- C$_{18}$H$_{18}$Cl$_{2}$N$_{2}$O$_{2}$ (P$\bar{1}$, no. 2), -3% equibiaxial strain in (010): r2SCAN+D3(BJ) conduction-band effective mass 3.57 m_e
- V$_{4}$Co$_{5}$Sb$_{5}$ (I$\bar{4}$, no. 82): PET-OMat-S (machine-learned potential) (remark: without LO-TO splitting) ω$_{max}$(Γ) 320 cm^-1
- Ca$_{7}$In$_{3}$O$_{2}$ (Cmmm, no. 65): r²SCAN cell length a 4.814 Å, unit cell dimension b 23.93 Å, c-axis length 4.938 Å, ρ$_{calc}$ 3.836 g/cm³, average nearest-neighbor distance 2.610 Å, shortest O nearest-neighbour distance 2.340 Å
- WTi3O8 (Immm), +2.4% biaxial strain in the (001) plane: OFR2 net spin moment 0.2 μB/atom
- Co3Ir4 (I4/mmm): MACE-MPA-0 (machine-learned potential) lowest Γ-point phonon frequency excluding acoustic modes (imaginary reported as negative) 65.28 cm^-1
- CaCu2O3 (Pmmn), -1.5% uniaxial strain along [100]: DFT-LDA density of states within about 0.4 eV of the Fermi energy 0.287 states/eV per atom
- Ba$_{2}$GaAgO$_{4}$ (P4/mmm, no. 123): GGA-PBEsol elastic stiffness constant C$_{33}$ 154.2 GPa, elastic stiffness constant C$_{44}$ 19.35 GPa, ν$_{VRH}$ 0.335, speed of sound (longitudinal, polycrystalline) 4.658 km/s, aggregate shear-wave velocity V$_{S}$ 2.321 km/s, Debye temperature Θ$_{D}$ from the average sound velocity 306.8 K
- NaAu$_{3}$ZrTe$_{4}$ (P$\bar{4}$2m, no. 111), -2.4% equibiaxial strain in (100): GGA-PBEsol volume per atom 29 A^3/atom
- CdBe$_{4}$SSe$_{4}$ (R3m, no. 160): HSE volume per atom 18 A^3/atom
- CuHgF5 (C2/m): r²SCAN (remark: doubtful: it includes the strain energy of another functional's geometry) formation enthalpy -1.6 eV atom⁻¹
- KBe$_{2}$BO$_{3}$F$_{2}$ (R32, no. 155): r²SCAN (remark: doubtful) hole eff. mass (directional harmonic avg.) 2.597 m_e
- B20 CoSi (P213): GGA-PBEsol volume per atom 11 A^3/atom
- CdSc2Zr (P4/mmm): SevenNet-l3i5 (machine-learned potential) bulk modulus B 51 GPa
- C10H16N2O2 (P-1), at 1 GPa: vdW-DF-cx volume per atom 7 A^3/atom [experiment: C10H16N2O2 (P-1) at ambient pressure: volume 8.25 Å³/atom (150 K, diffraction)]
- C$_{2}$H$_{4}$N$_{2}$Se$_{2}$ (P2$_{1}$/c, no. 14), external pressure of 2 GPa: HSE06+D3 calculated band gap 2.6 eV
- FePd$_{8}$ (I4/mmm, no. 139), magnetic ordering: ferromagnetic: r²SCAN formation enthalpy -0.1 eV atom⁻¹
- Pb$_{2}$MgSn$_{2}$Se$_{5}$ (R$\bar{3}$m, no. 166), fixed Pb$_{2}$MgSn$_{2}$S$_{5}$ cell: mBEEF calculated band gap 0.0 eV
- Rh2Co8Ni (C2/m): PET-OMat-S (machine-learned potential) (remark: without LO-TO splitting) ω$_{max}$(Γ) 243 cm^-1
- Co$_{4}$Ag$_{3}$ (R$\bar{3}$m, no. 166), ε_[11$\bar{2}$0] = -1.5%, uniaxial: GGA-PBEsol density of states within about 0.2 eV of the Fermi energy 0.627 states/eV per atom, spin polarization ratio near the Fermi energy -52.46 %, highest spin moment of any atom 1.738 μB, total energy per atom referenced to zero strain 2.014 meV per atom, tension-positive uniaxial stress -3.264 GPa
- SrRhBr$_{6}$ (R$\bar{3}$m, no. 166): GGA-PBEsol formation enthalpy -1.1 eV atom⁻¹
- Pb$_{2}$Cd$_{2}$SnSe$_{5}$ (P$\bar{1}$, no. 2), external pressure of 4 GPa: revTPSS hole eff. mass (directional harmonic avg.) 0.335 m_e
- Mo4Ru6CoNi (Cm), +1.5% uniaxial strain along [001]: r²SCAN volume per atom 14 A^3/atom
- RuCoCuAl (P4mm): rMS-RPBEl net spin moment 0.5 μB/atom
- ordered Ga$_{0.75}$Al$_{0.25}$P (Cm, no. 8): SevenNet-0+D3(BJ) (machine-learned potential) formation enthalpy -0.5 eV atom⁻¹